Calculated properties

* orthorhombic vanadium pentoxide (Pmmn): DFT-PBE volume 13 Å³/atom [experimental value: volume = 12.65 Å³/atom (diffraction)]
* tetragonal P₂TaOsO₈ (I4̄): SevenNet-0 (machine-learned potential) volume 9 Å³/atom
* trigonal AuYSeTe (P3m1), at 2 GPa: DFT-PBEsol volume 28 Å³/atom
* trigonal Ti₂MoN₃ (P3̄m1), at 5 GPa: MACE-MPA-0 (machine-learned potential) volume 10 Å³/atom
* rocksalt niobium nitride: DFT-PBE volume 11 Å³/atom [experimental value: volume = 10.52 Å³/atom (diffraction)]
* Li2MnMo3O8 (P63mc): MACE-MPA-0 (machine-learned potential) (remark: doubtful: it relaxed to a cell whose proportions differ from the given one's by over 8%) volume 13 Å³/atom
* orthorhombic Ti₃NbSi₂Ge₂ (Pmmm), at 8 GPa: r²SCAN+rVV10 volume 15 Å³/atom
* Pd2GeSi (P21), +1.2% biaxial strain in the (001) plane: PET-OMat-S (machine-learned potential) volume 16 Å³/atom
* trigonal SrAl₂Si₂ (P3̄m1), at 1.5 GPa: PET-OMAD-S (machine-learned potential) volume 22 Å³/atom
* trigonal CaBe₂CS (P3m1), +3.6% biaxial strain in the (0001) plane: DFT-PBE volume 14 Å³/atom
* trigonal Bi₅SbSe₂Te₇ (P3m1), +0.5% biaxial strain in the (0001) plane: r²SCAN+D3(BJ) volume 33 Å³/atom
* monoclinic GeSi₃O₈ (C2): DFT-PBEsol volume 15 Å³/atom
* rhombohedral Hf₂Ti₂C₃N (R3̄m): PET-OMAD-S (machine-learned potential) volume 11 Å³/atom
* rhombohedral W₆Cr₇ (R3̄m), -0.75% biaxial strain in the (0001) plane: DFT-PBE volume 14 Å³/atom
* InAs (indium arsenide): revTPSS volume 29 Å³/atom [experimental value: volume = 27.79 Å³/atom (diffraction)]
* tetragonal YCuCoP₂ (I4̄m2), -1.5% uniaxial strain along [001]: DFT-PBE volume 14 Å³/atom
* Mn2NiAu (P4/mmm): PET-OMat-S (machine-learned potential) volume 14 Å³/atom
* alpha-TeO2 (P41212), -3% biaxial strain in the (100) plane: PET-OMAD-S (machine-learned potential) volume 14 Å³/atom [experimental value: unstrained TeO2 (P41212): volume = 14.70 Å³/atom (diffraction)]
* trigonal Zr₈Mo₄CN₃ (P3̄m1), at 16 GPa: PET-OMAD-S (machine-learned potential) volume 14 Å³/atom
* tetragonal BaPbNb₂O₆ (I4/mmm): DFT (r2SCAN) volume 14 Å³/atom
* hexagonal AuHg (P6₃/mmc): DFT-PBE volume 24 Å³/atom
* GeSb2Te4 (I-4m2), at 3 GPa: DFT-PBEsol volume 29 Å³/atom
* Mg4SnSiO8 (P3m1), +1% uniaxial strain along [0001]: MACE-MPA-0 (machine-learned potential) volume 12 Å³/atom
* L12 scandium trialuminide: PET-OMat-S (machine-learned potential) volume 17 Å³/atom